Calculated properties

Crystal	Space group	System	experimental value	Functional	Remark	Result
orthorhombic HfSn3O8	Cmmm	-	-	HSE06@PBE	-	calculated band gap 3.32 eV
monoclinic CsInTe3(010) slab	P2_1/c	6.6 Å thin film	-	GGA-PBEsol	-	CBM depth below vacuum 2.92 eV
orthorhombic NbWAl6	Cmmm	neutral Al antisite on the Nb site, periodic cell with 32 atoms	-	r²SCAN	-	DOS near EF (about ±0.4 eV) 0.316 states/eV per atom
orthorhombic CoNiSi2(110) slab	Pmm2	8.7 Å thin film	-	PET-OMat-S (machine-learned potential)	-	surface energy per unit area 1.16 J/m^2
trigonal Tl2TiF6	P-3m1	-	-	HSEsol	-	calculated band gap 5.08 eV
tetragonal ordered Mg0.5Hg0.5Se	P-4m2	-	-	LDA	-	electron band mass 0.06 m0
layered LiNbO2	-	P substitutional on O, on 1 of 16 sublattice sites	-	r²SCAN	-	a 2.955 Å; lattice parameter c 10.65 Å; ⟨d⟩ from the doped site to its 6 NNs 2.324 Å; relative variation of the volume per atom 5.683 %
monoclinic PbSn2O3(010) slab	P2_1/m	5.9 Å thin film	-	GGA-PBEsol	-	surface energy per unit area 0.49 J/m^2
CsCl-type TiRu(110) slab	-	8.7 Å thin film	-	GGA-PBE	-	mean nearest-neighbor separation 2.605 Å; geometric slab thickness excluding atomic radii 6.526 Å; shortest interatomic distance d_min 2.544 Å
tetragonal ordered RbCl0.5I0.5	P4/mmm	-	-	HSE06@PBE	-	calculated band gap 4.24 eV
rhombohedral InGaZnO4	R3m	-	-	GGA-PBE	-	V/N 12.1 Å³/atom
guanajuatite (Bi2Se3)	-	-	Bi2Se3 (rhombohedral tetradymite, R-3m): band gap 0.22 eV (10 K, luminescence)	HSE06@PBE	-	calculated minimum vertical band gap 1.518 eV
Fe	Fd-3m	-	Fe (Im-3m): saturation moment per atom 2.2 μB (bulk)	GGA-PBE	-	magnetization M 2.34 μ_B/atom
rhombohedral Zr2IrAuSn2(11-20) slab	R3m	4.5 Å thin film	-	r²SCAN	-	CBM depth below vacuum 3.91 eV
ZnTi4As4Se	I4/mmm	-	-	GGA-PBEsol	-	ΔEf -0.51 eV per atom
trigonal ordered CdS0.75Se0.25	P3m1	neutral vacancy on the S sublattice (site 3 of 3), periodic cell with 32 atoms	-	HSE06@PBE	-	calculated widest DOS gap near the Fermi level EF 1.987 eV; calculated electronic gap between occupied and empty levels 1.987 eV
rhombohedral CdZnAsI(11-20) slab	R3m	6.6 Å thin film	-	GGA-PBEsol	-	VBM depth below vacuum 5.34 eV
hexagonal MnTe	P6_3/mmc	-	-	HSEsol	not the ground state	magnetization M 2.25 μ_B/atom
orthorhombic ordered Sc0.5Al0.5N	Pmmn	-	-	LDA	doubtful	static relative permittivity 41.0
trigonal GaBSb2	P3m1	Zn substitutional on B (site 1 of 2), on 1 of 18 sublattice sites	-	GGA-PBEsol	-	a 3.979 Å; lattice parameter c 13.42 Å; ⟨d⟩ from the doped site to its 4 NNs 2.563 Å; relative variation of the volume per atom 1.065 %
rhombohedral W2Co3Ir	R-3m	-	-	GGA-PBEsol	-	calculated band gap 0.00 eV
PbGePBr	Pmn21	sheet, 1 layer	-	LDA	-	CBM depth below vacuum 4.78 eV
rhombohedral InBP2(11-20) slab	R3m	5.4 Å thin film	-	r2SCAN+SOC	-	VBM depth below vacuum 4.30 eV
CuAl5S8	F-43m	neutral Al vacancy (6-fold site), 28-atom cell	-	GGA-PBE	-	average displacement of first-nearest-neighbor atoms away from the defect site 0.030 Å; maximum atomic displacement in the host lattice 0.138 Å
trigonal ordered MoS1.75Se0.25	P3m1	Br substitutional on S (site 5 of 7), doped with 3.57% bromine	-	PBE+D3(BJ)	-	a 3.168 Å; lattice parameter c 24.41 Å; ⟨d⟩ from the doped site to its 3 NNs 2.637 Å; relative variation of the volume per atom 0.712 %
ZrSeS	-	sheet	-	GLLB-SC	-	electron band mass 0.43 m0
orthorhombic TaNbAsP(100) slab	Imm2	10.1 Å thin film	-	LDA	-	calculated band gap 0.00 eV
RbNaHI	P4mm	-	-	PET-OMat-S+D3(BJ) (machine-learned potential)	-	ΔEf -0.88 eV per atom
WMoTe4	P21/m	neutral O interstitial, 24-atom cell	-	rVV10	-	maximum atomic displacement in the host lattice 1.343 Å
rhombohedral LiScTe2(11-20) slab	R3m	4.6 Å thin film	-	GGA-PBEsol	-	VBM depth below vacuum 5.64 eV
monoclinic PtNi6(100) slab	C2/m	15.0 Å thin film	-	MEAM (force field)	-	surface energy per unit area 1.75 J/m^2
monoclinic ordered GeSe0.5Te0.5(010) slab	Cm	6.1 Å thin film	-	GLLB-SC	-	calculated band gap 1.34 eV